HSE predicts that ScInW<sub>2</sub>N<sub>6</sub> (Pm) (under biaxial strain of -3% in the (100) plane) has a unit-cell parameter a of 5.459 Å, a b of 3.389 Å, a unit cell dimension c of 7.703 Å, a ρ of 7.390 g/cm^3, a mean nearest-neighbour distance of 1.900 Å and a minimum distance from In to its nearest neighbors of 2.121 Å.

r²SCAN predicts that LiZn<sub>2</sub>GaO<sub>4</sub> (I-42m) has a unit-cell parameter a of 4.515 Å, a unit cell dimension c of 8.894 Å, a ρ of 4.971 g/cm^3 and a mean nearest-neighbour distance of 1.904 Å.

r²SCAN gives In<sub>3</sub>Se<sub>2</sub>S<sub>2</sub> (C2/m) (under biaxial strain of -3% in the (001) plane) a unit-cell parameter a of 12.53 Å, a b of 3.769 Å, a unit cell dimension c of 6.924 Å, a ρ of 5.816 g/cm^3, a mean nearest-neighbour distance of 2.676 Å and a minimum distance from In to its nearest neighbors of 2.675 Å.

HSE predicts that CaInVF<sub>6</sub> (P312) (ε_[0001] = -2.25%, uniaxial) has a unit-cell parameter a of 5.750 Å, a ρ of 3.249 g/cm^3, a mean nearest-neighbour distance of 2.079 Å, a minimum distance from Ca to its nearest neighbors of 2.270 Å, a d<sub>max</sub> from Ca to its first coordination shell of 2.270 Å and an average lateral strain of 0.416 %.

r²SCAN predicts that CdZnSSe (Cm) has a unit-cell parameter a of 15.05 Å, a b of 4.033 Å, a unit cell dimension c of 7.097 Å, a ρ of 5.011 g/cm^3, a mean nearest-neighbour distance of 2.442 Å and a ∠(a, c) of the conventional cell of 117.3 deg.

r²SCAN predicts that TaCu<sub>3</sub>Zn<sub>2</sub> (P4/mmm) has a unit-cell parameter a of 2.822 Å, a unit cell dimension c of 9.965 Å, a ρ of 10.51 g/cm^3 and a mean nearest-neighbour distance of 2.560 Å.

r²SCAN gives RbPbSbCl6 (P312) a unit-cell parameter a of 7.272 Å, a unit cell dimension c of 7.021 Å, a ρ of 3.239 g/cm^3, a mean nearest-neighbour distance of 2.771 Å, a minimum distance from Sb to its nearest neighbors of 2.675 Å and a d<sub>max</sub> from Sb to its first coordination shell of 2.675 Å.

r²SCAN predicts that BaCaAu<sub>4</sub>Si<sub>4</sub> (Cmmm) has a unit-cell parameter a of 6.280 Å, a b of 10.11 Å, a unit cell dimension c of 6.331 Å, a ρ of 8.901 g/cm^3 and a mean nearest-neighbour distance of 2.651 Å.

r²SCAN predicts that orthorhombic copper germanium selenide has a unit-cell parameter a of 3.987 Å, a b of 11.72 Å, a unit cell dimension c of 5.538 Å, a ρ of 5.602 g/cm^3 and a mean nearest-neighbour distance of 2.386 Å. Experimentally, it has a = 5.589, c = 5.485 Å (298 K, on the paper's own axes) and a density of 5.57 g/cm³.

r²SCAN predicts that tetragonal diiron boride (I4/mcm) (under 8 GPa pressure) has a unit-cell parameter a of 5.039 Å, a unit cell dimension c of 4.189 Å, a ρ of 7.651 g/cm^3 and a mean nearest-neighbour distance of 2.131 Å. Experiment gives Fe2B (CuAl2 type, I4/mcm) at ambient pressure a = 5.109, c = 4.25 Å. Experiment gives Fe2B (tetragonal, I4/mcm) at ambient pressure a density of 7.32 g/cm³.

r²SCAN predicts that In2Ga3As4Sb (R3m) has a unit-cell parameter a of 4.193 Å, a unit cell dimension c of 51.81 Å, a ρ of 5.433 g/cm^3, a mean nearest-neighbour distance of 2.540 Å, a minimum distance from Sb to its nearest neighbors of 2.652 Å and a d<sub>max</sub> from Sb to its first coordination shell of 2.724 Å.

r²SCAN predicts that aluminum antimonide (under 1 GPa pressure) has a unit-cell parameter a of 6.148 Å, a ρ of 4.251 g/cm^3, a mean nearest-neighbour distance of 2.662 Å, a minimum distance from Al to its nearest neighbors of 2.662 Å, a d<sub>max</sub> from Al to its first coordination shell of 2.662 Å and a relative volume change of -1.707 %. Measurements on AlSb (zincblende, F-43m) at ambient pressure find a = 6.136 Å (298 K) and a density of 4.23 g/cm³.

r²SCAN predicts that rhombohedral BiAlO<sub>3</sub> (R3c) has a unit-cell parameter a of 5.369 Å, a unit cell dimension c of 13.33 Å, a ρ of 8.504 g/cm^3, a mean nearest-neighbour distance of 1.961 Å and a mean separation ⟨d⟩ between bismuth and its 6 closest neighbors of 2.414 Å. As measured, it has a = 5.375, c = 13.391 Å (powder) and a density of 8.201 g/cm³ (perovskite, from unit-cell volume).

HSE predicts that tetragonal silver gallium sulfide has a unit-cell parameter a of 5.770 Å, a ρ of 4.609 g/cm^3 and a mean nearest-neighbour distance of 2.361 Å. Measurements on it find a = 5.755, c = 10.28 Å (chalcopyrite, 298 K) and a density of 4.72 g/cm³ (chalcopyrite, X-ray).

r²SCAN predicts that Sr<sub>2</sub>Sn (Fm-3m) (under 8 GPa pressure) has a unit-cell parameter a of 7.495 Å, a ρ of 4.637 g/cm^3, a mean nearest-neighbour distance of 3.245 Å, a minimum distance from Sr to its nearest neighbors of 3.245 Å, a d<sub>max</sub> from Sr to its first coordination shell of 3.245 Å and a relative volume change of -18.10 %. As measured, Sr2Sn (NiSiTi type, Pnma) at ambient pressure has a density of 4.29 g/cm³ (X-ray diffraction).

r²SCAN predicts that Ga3BP4 (R3m) has a unit-cell parameter a of 3.705 Å, a unit cell dimension c of 36.55 Å, a ρ of 3.942 g/cm^3 and a mean nearest-neighbour distance of 2.209 Å.

r²SCAN gives K<sub>2</sub>MgBrClI<sub>2</sub> (Immm) a unit-cell parameter a of 4.979 Å, a b of 5.330 Å, a unit cell dimension c of 17.86 Å, a ρ of 3.304 g/cm^3 and a mean nearest-neighbour distance of 2.919 Å.

r²SCAN gives CsY2TlSe4 (P-6m2) (+0.5% uniaxial strain along [0001]) a unit-cell parameter a of 4.197 Å, a unit cell dimension c of 16.20 Å, a ρ of 5.585 g/cm^3, a mean nearest-neighbour distance of 3.033 Å, a minimum distance from Tl to its nearest neighbors of 3.345 Å and a d<sub>max</sub> from Tl to its first coordination shell of 3.345 Å.

GGA-PBEsol predicts that Cd<sub>4</sub>Co (I4/m) (under biaxial strain of +1.5% in the (001) plane) has a unit-cell parameter a of 7.864 Å, a unit cell dimension c of 2.968 Å, a ρ of 9.202 g/cm^3, a mean nearest-neighbour distance of 2.648 Å, a minimum distance from Cd to its nearest neighbors of 2.648 Å and a d<sub>max</sub> from Cd to its first coordination shell of 2.648 Å.

r²SCAN gives RbNaPtC<sub>2</sub> (P3m1) a unit-cell parameter a of 5.085 Å, a unit cell dimension c of 5.185 Å, a ρ of 4.685 g/cm^3, a mean nearest-neighbour distance of 2.099 Å and a mean separation ⟨d⟩ between sodium and its 12 closest neighbors of 3.440 Å.

r²SCAN predicts that MoRuCoSi<sub>3</sub> (Pmm2) has a unit-cell parameter a of 3.853 Å, a b of 3.954 Å, a unit cell dimension c of 5.715 Å, a ρ of 6.489 g/cm^3, a mean nearest-neighbour distance of 2.379 Å and a mean separation ⟨d⟩ between cobalt and its 8 closest neighbors of 2.369 Å.

HSE predicts that Sr<sub>2</sub>Sc<sub>3</sub>InO<sub>8</sub> (Cm) (under biaxial strain of +1.5% in the (100) plane) has a unit-cell parameter a of 10.37 Å, a b of 3.247 Å, a unit cell dimension c of 10.79 Å, a ρ of 5.054 g/cm^3, a mean nearest-neighbour distance of 2.164 Å and a minimum distance from O to its nearest neighbors of 2.047 Å.

r²SCAN predicts that Cu<sub>2</sub>SiO<sub>4</sub> (I-42d) (under biaxial strain of +1.6% in the (001) plane) has a unit-cell parameter a of 7.151 Å, a ρ of 4.643 g/cm^3, a mean nearest-neighbour distance of 1.721 Å, a minimum distance from Si to its nearest neighbors of 1.629 Å, a d<sub>max</sub> from Si to its first coordination shell of 1.629 Å and an ε<sub>⊥</sub> (normal to the (001) plane) of -3.552 %.

HSE06+D3 gives LaPtI (P-3m1) (under biaxial strain of +0.75% in the (0001) plane) a unit-cell parameter a of 4.429 Å, a unit cell dimension c of 11.61 Å, a ρ of 7.758 g/cm^3, a mean nearest-neighbour distance of 2.996 Å, a minimum distance from Pt to its nearest neighbors of 2.692 Å and a d<sub>max</sub> from Pt to its first coordination shell of 2.975 Å.

r²SCAN predicts that ordered BaSe<sub>0.75</sub>Te<sub>0.25</sub> (I4/mmm) has a unit-cell parameter a of 6.767 Å, a unit cell dimension c of 13.49 Å, a ρ of 4.911 g/cm^3 and a mean nearest-neighbour distance of 3.332 Å.

GGA-PBEsol gives gallium monoxide (Imm2) a unit-cell parameter a of 3.085 Å, a b of 8.123 Å, a unit cell dimension c of 4.892 Å, a ρ of 4.645 g/cm^3 and a mean nearest-neighbour distance of 1.895 Å.

r²SCAN predicts that RhPd (P-3m1) has a unit-cell parameter a of 2.721 Å, a unit cell dimension c of 8.968 Å, a ρ of 12.09 g/cm^3 and a mean nearest-neighbour distance of 2.677 Å.

r²SCAN predicts that Ba<sub>3</sub>Sc<sub>4</sub>O<sub>9</sub> (R-3) (under biaxial strain of +1.5% in the (11-20) plane) has a unit-cell parameter a of 5.843 Å, a unit cell dimension c of 24.17 Å, a ρ of 5.191 g/cm^3, a mean nearest-neighbour distance of 2.205 Å, a minimum distance from Sc to its nearest neighbors of 2.071 Å and a d<sub>max</sub> from Sc to its first coordination shell of 2.273 Å.

r²SCAN predicts that MnNi3S4 (P-43m) has a unit-cell parameter a of 5.107 Å, a ρ of 4.479 g/cm^3 and a mean nearest-neighbour distance of 2.159 Å.

r²SCAN predicts that ZrPd6Sb (P4/mmm) has a unit-cell parameter a of 5.680 Å, a unit cell dimension c of 3.999 Å, a ρ of 10.96 g/cm^3 and a mean nearest-neighbour distance of 2.809 Å.

r²SCAN predicts that Cs<sub>3</sub>RbCu<sub>2</sub>As<sub>2</sub> (Pm) has a unit-cell parameter a of 6.405 Å, a b of 6.392 Å, a unit cell dimension c of 7.141 Å, a ρ of 4.630 g/cm^3, a mean nearest-neighbour distance of 2.966 Å and a ∠(a, c) of the conventional cell of 111.0 deg.

r²SCAN gives SiC (Imm2) (-1.6% biaxial strain in the (100) plane) a unit-cell parameter a of 3.106 Å, a b of 9.238 Å, a unit cell dimension c of 4.428 Å, a ρ of 3.144 g/cm^3, a mean nearest-neighbour distance of 1.746 Å and a minimum distance from Si to its nearest neighbors of 1.890 Å. In experiments on unstrained SiC (4-layer polytype, P63mc), the density is 3.18 g/cm³ (ceramic, sintered, mixed 4H/6H, powder with 0.38 wt% O).